Calculated properties

Within PBE+U, Mg1 Ni3 O8 Si2 (No. 164) is found to have a highest spin moment of any atom of 1.770 μB.
La2S2Te (I4/mmm) was studied in PBE, where its hole effective mass mh* harmonically averaged over directions equals 0.358 m0.
Ga2Ge2O7 (Fd-3m) was studied in MS2 (remark: doubtful: it includes the strain energy of another functional's geometry), where its enthalpy of formation equals -1.59 eV atom⁻¹.
Within PBE+U, olivine LiFeAsO₄ is found to have a net spin moment of 0.00 μB/atom.
monoclinic CoSb₂ (+0.5% strain applied along the [100] axis) was studied in PBE, where its lattice parameter a equals 6.563 Å, its lattice parameter b equals 6.406 Å, its unit cell dimension c equals 6.571 Å, its density equals 8.184 g/cm3, its mean nearest-neighbour distance equals 2.539 Å and its minimum distance from Co to its nearest neighbors equals 2.515 Å. In experiments on CoSb2 (P21/c), a = 6.508, b = 6.388, c = 6.543 Å (powder, on the paper's own axes). In experiments on unstrained CoSb2 (P21/c), the density is 8.34 g/cm³ (300 K).
Within rVV10, S1 Te1 Ti1 (No. 156) is found to have an average band velocity magnitude at EF of 2.517 10⁵ m/s.
As8 Ga3 V3 (No. 174) was studied in r2SCAN+rVV10, where its net spin moment equals 0.07 μB/atom.
Within PBEsol, Mn₂AlB₂ MAB phase is found to have a net spin moment of 0.16 μB/atom.